First-principles data

crystal	space group	system	method	remark	result	observed
AgAuCu	I4mm	pressure: 16 GPa	r2SCAN	doubtful	mean distance from the Au site to its 10 nearest neighbours 2.728 Å	-
CuIn4	I4/mmm	+3% strain along the [001] axis, no transverse cell relaxation	PET-MAD-S 1.6 (machine-learned potential)	doubtful: it relaxed to a cell whose proportions differ from the given one's by over 8%	energy relative to the unstrained cell 2.724 meV/atom; uniaxial stress, positive in tension 1.289 GPa	-
Cu2S4SnZn	I-4	-	MACE-MPA-0 (machine-learned potential)	-	energy of formation -0.46 eV/atom	formation enthalpy = -468 kJ/mol (at 298 K, by reaction calorimetry from simple sulphides)
ordered WS1.5Se0.5	-	2D sheet, uniaxial Δa/a0 = +1%, with a the shortest lattice vector	PBEsol	-	energy relative to the unstrained cell 1.197 meV/atom; uniaxial stress, positive in tension 1.367 N/m	-